Simulation summary

Compound  Space group  Case  Functional  Remark  Result  observed
InGaB$_{2}$N$_{4}$  I$\bar{4}$, no. 82  neutral missing B atom (site 2 of 2), 32-site supercell, all Δμ = 0 relative to the elemental phases  DFT (PBEsol)  doubtful  defect formation enthalpy ΔH$_{f}$ 7.88 eV  -
HfZrO$_{4}$  Cmmm, no. 65  (010)-oriented surface, 13.8 Å thick film  DFT (PBE)  -  electron affinity χ 3.87 eV  -
In$_{3}$GaSe$_{3}$S  Pm, no. 6  two-dimensional (2D) nanosheet, 2 monolayers  r2SCAN+rVV10  doubtful  m$_{h}$* (harmonic average over directions) 3.386 m₀  -
CdZn$_{3}$S$_{2}$Se$_{2}$  P3m1, no. 156  -  PBE0@PBE  -  calculated band gap 2.37 eV  -
CoB  Pnma, no. 62  -  SevenNet-0 (machine-learned potential)  -  volume per atom 7.7 A^3/atom  volume = 7.86 Å³/atom (diffraction)
Sc4AlN5  C2/m  (110) surface, 8.8 Å film  SCAN  -  valence band maximum below the vacuum level 3.32 eV  -
TiSn$_{2}$SSe$_{5}$  Cm, no. 8  -  DFT (PBE)  -  DOS near E$_{F}$ (about ±0.2 eV) 0.285 states/eV per atom  -
HfNi2Si2  I4/mmm  (100) surface, 3.8 Å film  SevenNet-0 (machine-learned potential)  -  surface energy γ 1.87 J/m2  -
ScInSb$_{2}$Te$_{6}$  -  neutral missing Te atom (site 3 of 6) in a sheet, 20-site supercell, all Δμ = 0 relative to the elemental phases  DFT (PBE)  doubtful: it includes the strain energy of another functional's geometry  defect formation enthalpy ΔH$_{f}$ 1.49 eV  -
W$_{4}$Mo$_{3}$  I4/mmm, no. 139  -  PET-OMAD-S (machine-learned potential)  -  G$_{H}$ 109.3 GPa; modulus of elasticity (Hill average) 290.4 GPa; C$_{11}$ 440.3 GPa; C$_{12}$ 202.2 GPa; C$_{13}$ 201.7 GPa; C$_{33}$ 442.0 GPa  -
tetragonal Li3AgBe4P4  I4mm, No. 107  neutral Be-on-P antisite defect (Be_P) (site 3 of 3), pure-element reservoirs, 24-atom supercell  RPBE  doubtful: it includes the strain energy of another functional's geometry  defect formation enthalpy ΔH$_{f}$ 2.55 eV  -
rock-salt TiN  Fm-3m  -  PET-OMat-S (machine-learned potential)  -  volume per atom 9.6 A^3/atom  volume = 9.49 Å³/atom (diffraction)